First-principles data

| crystal | symmetry | method | remark | result | measured |
|---|---|---|---|---|---|
| WS2(0001) grown on Sr3Ti2O7(001), lattice match 2 | - | r2SCAN+rVV10 | - | ideal work of separation 0.440 J m⁻²; minimum interfacial distance 3.17 Å; dipole potential step across the interface 0.521 eV | - |
| KH(100) grown on SrTiO3(100) | - | r2SCAN+rVV10 | - | ideal work of separation 1.77 J m⁻²; minimum interfacial distance 1.98 Å; dipole potential step across the interface -2.26 eV | - |
| Re(0001) grown on CaS(100), lattice match 2 | - | r2SCAN+rVV10 | this method failed a lab check: work of separation | ideal work of separation 1.32 J m⁻² | - |
| NiGe(011)/CaCd2As2(10-11) | - | r2SCAN+rVV10 with HSE06 band edges | this method failed a lab check: a barrier's change between two metals on one substrate | n-type barrier height 0.477 eV; p-type barrier height 0.428 eV | - |
| BaAgP(0001)/Si(100) heterointerface, lattice match 3 | - | r2SCAN+rVV10 with HSE06 band edges | - | ΔEv (BaAgP relative to Si) 0.475 eV; ΔEc (BaAgP relative to Si) 0.0942 eV | - |
| WN(0001) grown on CuGaS2(110) | - | r2SCAN+rVV10 | - | minimum interfacial distance 2.32 Å; dipole potential step across the interface 0.946 eV | - |
| InGaSb2(100) [zincblende (110)] grown on Ba2PbO4(001) | - | r2SCAN+rVV10 | - | ideal work of separation 0.599 J m⁻²; minimum interfacial distance 1.79 Å; dipole potential step across the interface 1.95 eV | - |
| Nb2B3(010)/SiO2(110) (I-42d) | - | r2SCAN+rVV10 with HSE06 band edges | this method failed a lab check: a barrier's change between two metals on one substrate | n-type barrier height 3.21 eV; p-type barrier height 4.62 eV | - |
| TlBiS2(0001)/Cs2S(101) heterointerface | - | r2SCAN+rVV10 with HSE06 band edges | - | ΔEv (TlBiS2 relative to Cs2S) 0.350 eV; ΔEc (TlBiS2 relative to Cs2S) -2.47 eV | - |
| PbTe(100) grown on Si(111) | - | r2SCAN+rVV10 | - | minimum interfacial distance 2.58 Å | - |
| Hf3Al3C5(0001) grown on TiN(100) | - | r2SCAN+rVV10 | - | ideal work of separation 2.10 J m⁻²; minimum interfacial distance 1.94 Å; V_CPD -0.0682 eV | - |
| CuBSe2(101) grown on Si(100) | - | r2SCAN+rVV10 | - | ideal work of separation 1.54 J m⁻²; minimum interfacial distance 2.32 Å; dipole potential step across the interface -0.0526 eV | - |
| AgAlTe2(110)/BaMg2P2(0001) heterointerface, lattice match 2 | - | r2SCAN+rVV10 with HSE06 band edges | - | ΔEv (AgAlTe2 relative to BaMg2P2) 0.184 eV; ΔEc (AgAlTe2 relative to BaMg2P2) 0.389 eV | - |
| Co2MnSn(111)/GaSe(0001) (P63/mmc) | - | r2SCAN+rVV10 with HSE06 band edges | this method failed a lab check: a barrier's change between two metals on one substrate | n-type barrier height 0.427 eV; p-type barrier height 1.37 eV | - |
| P-6m2 NbN(10-12) on Fm-3m CaO(100) | - | r2SCAN+rVV10 with HSE06 band edges | this method failed a lab check: a barrier's change between two metals on one substrate | n-type barrier height 2.06 eV; p-type barrier height 3.25 eV | - |
| Imm2 Cu2SnTe3(101) on Fm-3m Al(111) | - | r2SCAN+rVV10 | - | ideal work of separation 1.12 J m⁻²; minimum interfacial distance 2.54 Å; V_CPD 0.311 eV | - |
| ThIr5(10-10) grown on cubic TaN(100) | - | r2SCAN+rVV10 | - | ideal work of separation 3.45 J m⁻²; minimum interfacial distance 2.49 Å; V_CPD 2.42 eV | - |
| 2D heterostructure BN/Mo0.75W0.25Se2 | - | r2SCAN+rVV10 with HSE06 band edges | - | ΔEc (BN relative to Mo0.75W0.25Se2) 2.68 eV | - |
| CrSb(10-10)/PbS(100) | - | r2SCAN+rVV10 with HSE06 band edges | this method failed a lab check: a barrier's change between two metals on one substrate | p-type barrier height 0.476 eV | - |
| BaH2(100)/cubic ZnS(110) heterointerface | - | r2SCAN+rVV10 with HSE06 band edges | - | ΔEv (BaH2 relative to ZnS) -0.568 eV; ΔEc (BaH2 relative to ZnS) -0.0882 eV | - |
| LaPd3(111)/InSe(0001) (P63/mmc) | - | r2SCAN+rVV10 with HSE06 band edges | this method failed a lab check: a barrier's change between two metals on one substrate | n-type barrier height 0.285 eV; p-type barrier height 0.836 eV | - |
| AgTaO3/PbGeO3 on a (001) PbGeO3 substrate | - | a dielectric-dependent hybrid with spin–orbit coupling | this method failed a lab check: barrier for electrons | ΔEc (PbGeO3 relative to AgTaO3) -2.21 eV | - |
| MgGeP2(101)/MgGeO3(110) heterointerface | - | r2SCAN+rVV10 with HSE06 band edges | - | ΔEv (MgGeP2 relative to MgGeO3) 3.67 eV; ΔEc (MgGeP2 relative to MgGeO3) 1.17 eV | - |
| F-43m SiGe(110) on R-3m SnSb2Te4(0001) | - | r2SCAN+rVV10 with HSE06 band edges | - | ΔEv (SiGe relative to SnSb2Te4) 0.116 eV; ΔEc (SiGe relative to SnSb2Te4) 0.906 eV | - |
| Pd(111) grown on InGaN2(010) [wurtzite (10-10)], lattice match 3 | - | r2SCAN+rVV10 | - | minimum interfacial distance 2.10 Å; dipole potential step across the interface 0.528 eV | - |
| Fm-3m HfB12(110) on P2/c ScTaO4(110) | - | r2SCAN+rVV10 | - | minimum interfacial distance 1.44 Å; dipole potential step across the interface 1.28 eV | - |
| orthorhombic ScFe6Ga6 | Immm | r2SCAN meta-GGA | - | average volume per atom 13.8 Å³/atom | volume = 13.99 Å³/atom (diffraction) |
| K2S(111)/FeAs2(010) heterointerface | - | r2SCAN+rVV10 with HSE06 band edges | - | ΔEv (K2S relative to FeAs2) 0.365 eV; ΔEc (K2S relative to FeAs2) 2.40 eV | - |
| Ag(100)/Ca3WO6(001) | - | r2SCAN+rVV10 with HSE06 band edges | this method failed a lab check: a barrier's change between two metals on one substrate | n-type barrier height 1.25 eV; p-type barrier height 3.37 eV | - |
| P-3m1 HfSe2(0001) on Fd-3m Si(111) | - | r2SCAN+rVV10 with HSE06 band edges | - | ΔEv (HfSe2 relative to Si) 0.0529 eV; ΔEc (HfSe2 relative to Si) -0.0639 eV | - |
| P63/mmc BN(0001) on Fm-3m Mg2Sn(110), fit 2 | - | r2SCAN+rVV10 with HSE06 band edges | - | ΔEv (BN relative to Mg2Sn) -2.76 eV; ΔEc (BN relative to Mg2Sn) 2.72 eV | - |
| interface between TiAl(101) and AlF3(10−10) (rhombohedral trifluoride type) | - | r2SCAN+rVV10 | this method failed a lab check: a work of adhesion's change between two substrates | ideal work of separation 1.11 J m⁻²; Wad (capped at 2γ_metal) 1.11 J m⁻²; Young's contact angle 117 ° | - |